DFT results

Q: What does optB86b-vdW give for LaTaN2O [Ima2] (remark: doubtful: it includes the strain energy of another functional's geometry)?
A: The formation enthalpy is -2.18 eV/atom.

Task: estimate the PBEsol result for FeRh3Al2 [P4/mmm].
Answer: volume 13.1 Å³/atom

Q: What does Hartree-Fock give for ordered In0.4Al0.6P0.2As0.8 [I-4m2]?
A: The calculated minimum direct energy gap is 7.395 eV.

Task: estimate the HSE06+D3(BJ) result for ZrTe2S6 [C2/m] ((001) biaxial strain, ε = -3%) (remark: without LO-TO splitting).
Answer: highest optical phonon frequency at Γ 337 cm⁻¹

Task: estimate the r2SCAN result for Mg5SeTe4 [I-4m2] (-1% biaxial strain in the (001) plane).
Answer: lattice parameter along the a axis 4.465 angstrom, c-axis length 32.05 angstrom, theoretical density 3.695 g/cm^3, average nearest-neighbor distance ⟨dNN⟩ 2.733 angstrom, shortest Te–X distance (X in the first shell) 2.778 angstrom and longest Te bond length in the first coordination shell 2.785 angstrom

Task: estimate the rev-vdW-DF2 result for ordered Sn0.5Ge0.2Si0.3 [R3m] (external pressure of 2 GPa).
Answer: average DOS within approximately ±0.2 eV of the Fermi level 0.175 states/eV per atom

Q: What does r2SCAN give for BaTe3 [P-42_1m] (remark: without LO-TO splitting)?
A: The highest optical phonon frequency at Γ is 168 cm⁻¹.

Task: estimate the PBEsol result for Cs3RbNa4Se2Te2 [I4mm].
Answer: formation enthalpy -1.05 eV/atom

Q: What does r2SCAN give for Ca3Al2GaSi2NbO14 [C2]?
A: The formation enthalpy is -3.14 eV/atom.

Task: estimate the r2SCAN result for Mn6ZnGaSn4 [P6/mmm] (remark: doubtful).
Answer: volume 19.4 Å³/atom

Task: estimate the r2SCAN result for Hf2PtNiGe2 [P-4m2].
Answer: formation enthalpy -0.92 eV/atom

Task: estimate the r2SCAN result for Sn5HgSe6 [C2/m].
Answer: average DOS within approximately ±0.4 eV of the Fermi level 0.257 states/eV per atom

Task: estimate the LDA result for CaS2 [I4/mcm].
Answer: bulk modulus B 69 GPa

Q: What does HSE06 give for Zr2VC3 [P4/mmm] (fixed Ta2VC3 cell)?
A: The average DOS within approximately ±0.4 eV of the Fermi level is 0.252 states/eV per atom.

Task: estimate the PBEsol result for Sc2Ti2O7 [C2/m].
Answer: highest Γ-point phonon frequency of the simulation cell 870.9 cm⁻¹

Q: What does r²SCAN+SOC give for Ba2N [P4/nmm]?
A: The volume is 45.3 Å³/atom.
In experiments on Ba2N (R-3m), the volume is 35.03 Å³/atom (293 K, diffraction).